Task: estimate the r2SCAN result for L12 TiPt3 (space group #221) (in the unit cell of HfPt3).
Answer: average nearest-neighbor distance 2.833 angstrom and average Ti-site bond length (12 nearest neighbors) 2.833 angstrom

Task: estimate the GFN1-xTB (tight binding) result for InAl4P4As (space group R3m) (-2% uniaxial strain along [1-100]).
Answer: atomic volume 22.2 Å3/atom

Q: What does BLYP+D3(BJ) give for BiAsSe3 (space group #160) (under 1 GPa pressure)?
A: The calculated direct band gap is 0.209 eV.

Task: estimate the r2SCAN result for Ta3Mo2Rh (space group #123).
Answer: a 3.216 angstrom, unit-cell edge length c 9.529 angstrom, mass density 14.11 g/cc, average nearest-neighbor distance 2.754 angstrom and mean nearest-neighbour (NN) distance of tantalum for a coordination number of 14 2.958 angstrom

Task: estimate the BEEF-vdW result for HgTe (space group F-43m) (-3% biaxial strain in the (001) plane).
Answer: atomic volume 37.5 Å3/atom
Experimentally, unstrained HgTe (F-43m) has a volume of 33.70 Å³/atom (diffraction).

Task: estimate the TPSS result for Al5P4Sb (space group I-4).
Answer: enthalpy of formation -0.52 eV atom⁻¹

Task: estimate the HSE06 result for WGeSi (space group #12).
Answer: average DOS within approximately ±0.2 eV of the Fermi level 0.067 states/eV per atom

Q: What does PET-OMAD-S (machine-learned potential) give for Nb5Zn (space group #65)?
A: The enthalpy of formation is 0.01 eV atom⁻¹.

Q: What does PET-OMAD-S (machine-learned potential) give for CsInS2 (space group #140)?
A: The enthalpy of formation is -0.95 eV atom⁻¹.

Task: estimate the PBEsol result for CaSrSeTe (space group R3m).
Answer: harmonic mean of the directional hole effective masses 0.361 m_e

Q: What does PBEsol give for SnGeSi6 (space group R3)?
A: The enthalpy of formation is 0.15 eV atom⁻¹.

Q: What does PBEsol give for TaPt (space group #38) (in the unit cell of MoPt) (remark: without LO-TO splitting)?
A: The highest phonon wavenumber at q = 0 (without LO–TO splitting) is 209 1/cm.